DFT results

Formula & Symmetry & Case & Theory & Remark & Result & experiment \\
\hline
orthorhombic Ca$_{27}$Po$_2$S$_{25}$ & #71 & - & DFT-r2SCAN & - & ΔH$_f$ -2.37 eV/atom & - \\
tetragonal NaLi$_2$Sc$_6$W$_9$Mo$_4$ & #123 & - & DFT-r2SCAN & - & volume per atom 19.4 Å³/atom & - \\
(101)-oriented monoclinic ScTiCo$_2$Si$_2$ surface & #11 & - & DFT-r2SCAN & - & surface energy σ 1.82 J/m^2 & - \\
HfGe & Pnma & (210) surface, slab: large & the study of adsorption in HSE06 (starting from r2SCAN's structures) & - & HSE06-calculated hydrogen adsorption energy ΔE_H -0.11 eV; HSE06-calculated nitrogen adsorption energy ΔE_N -0.68 eV; HSE06 adsorption energy of H relative to that of N 0.57 eV & - \\
(10-14)-oriented rhombohedral VMnCo$_3$Si surface & #160 & - & DFT-r2SCAN & - & surface energy σ 2.44 J/m^2 & - \\
(120)-oriented orthorhombic Hf$_3$W$_5$Se$_{10}$Cl$_6$F$_6$ surface & #38 & - & r2SCAN+rVV10 & perhaps lowered by a distortion & surface energy σ 0.54 J/m^2 & - \\
(10-12)-oriented trigonal YCrTeO$_6$ surface & #163 & on: cation & DFT-r2SCAN & with the H2O split & E$_{ads}$ (H$_2$O, metal/metalloid ion site) -1.57 eV; ΔΔE_ads(H$_2$O − NH$_3$) at a metal/metalloid ion site -0.11 eV & - \\
orthorhombic La$_4$GeN$_2$ & #63 & - & DFT-r2SCAN & - & ΔH$_f$ -1.15 eV/atom & - \\
(103)-oriented tetragonal Fe$_2$Rh$_3$Pd surface & #123 & - & DFT-r2SCAN & - & surface energy σ 2.05 J/m^2 & - \\
monoclinic LiGdMg$_2$(BF$_4$)$_8$ & #12 & - & r2SCAN+rVV10 & - & density 3.04 g/cc; energy above the convex hull of competing phases 29 meV per atom; atomisation energy per atom 5.32 eV/atom & - \\
Cu15CdZnB15S32 & P1 & (110) surface & DFT-r2SCAN & - & surface energy σ 0.33 J/m^2 & - \\
Ag2ZnBe3Al2Te8 & P-4 & - & r2SCAN+rVV10 & - & ΔH$_f$ -0.41 eV/atom & - \\
orthorhombic BeSnAs$_2$ & #33 & - & DFT-r2SCAN & - & static dielectric constant for point-charge screening 12.9 & - \\
M'-YTaO4 & P2/c & - & DFT-r2SCAN & - & computed energy band gap 4.58 eV & band gap 5.1 eV (powder, absorption edge and luminescence excitation) \\
Li3Ta8Co8Ga3Sn5 & R3m & (11-20) surface, no spin & DFT-r2SCAN & - & work function φ 4.01 eV & - \\
monoclinic SrIr$_2$S$_4$ & #11 & - & r2SCANh & - & magnetic moment 0.00 μB per atom & - \\